Computed values

Q: What does r2SCAN give for Si3Ge3N8 (C2)?
A: The mean electron effective mass is 0.37 electron masses.

Task: estimate the r2SCAN result for Sn7C (P-43m) (-3% biaxial strain in the (001) plane).
Answer: density of states within about 0.2 eV of the Fermi level 0.263 states/eV per atom, energy relative to the unstrained cell 11.30 meV/atom and mean in-plane stress, positive in tension -2.059 GPa

Task: estimate the PBE result for silicon carbide (Cm).
Answer: formation energy 0.36 eV per atom
Measurements on SiC (β, cubic, F-43m) find a formation enthalpy of -65.3 kJ/mol (298 K).

Task: estimate the PET-OMAD-S (machine-learned potential) result for VInBa2O6 (P4/mmm).
Answer: shear modulus (Hill average) 78.24 GPa, Young's modulus (Hill average) 197.7 GPa, elastic constant C11 253.8 GPa, elastic constant C12 99.23 GPa, elastic constant C13 81.04 GPa and elastic constant C33 225.9 GPa

Q: What does MEAM (force field) give for L12 PdCu3 (Pm-3m) (-1.5% biaxial strain in the (001) plane)?
A: The energy relative to the unstrained cell is 2.449 meV/atom and the mean in-plane stress, positive in tension is -2.247 GPa.

Task: estimate the LAK result for AgInSeS (I212121) (on the lattice of AgGaSeS).
Answer: theoretical smallest direct gap 1.214 eV

Task: estimate the r2SCAN result for BaPbSn2O6 (P4/mmm) (-1.6% uniaxial strain along [110]).
Answer: lattice constant a 4.086 Å, lattice constant c 8.243 Å, density 8.182 g/cm³, mean distance to the nearest neighbour 2.209 Å, shortest distance from O to its first shell of neighbours 2.041 Å and longest distance from O to its first shell of neighbours 2.081 Å

Q: What does rev-vdW-DF2 give for chromium thiophosphate (C2/m) (ε_biax = -0.75% in the (001) plane)?
A: The lattice constant a is 10.81 Å, the lattice constant b is 7.167 Å, the lattice constant c is 6.111 Å, the density is 2.966 g/cm³, the mean distance to the nearest neighbour is 2.113 Å and the shortest distance from Cr to its first shell of neighbours is 2.376 Å.
As measured, CrPS4 (C2/m) has a = 10.857, b = 7.248, c = 6.142 Å (powder X-ray diffraction, on the paper's own axes). As measured, unstrained CrPS4 (C2) has a density of 2.88 g/cm³ (directly measured density).

Q: What does HSE06 give for TiCoF6 (Fm-3m) (remark: not the ground state)?
A: The largest spin moment on one atom is 2.698 μB.

Q: What does PBE give for vanadium nitride (P6_3/mmc) (remark: doubtful: it includes the strain energy of another functional's geometry)?
A: The formation energy is -1.31 eV per atom.
When VN (Fm-3m) is measured, the formation enthalpy is -217 kJ/mol (298 K).

Task: estimate the PBEsol result for Zr2CN (Fmmm).
Answer: volume 12.3 Å³ per atom

Q: What does PET-MAD-S 1.6 (machine-learned potential) give for ordered PbTe0.5S0.5 (Imma)?
A: The volume is 31.1 Å³ per atom.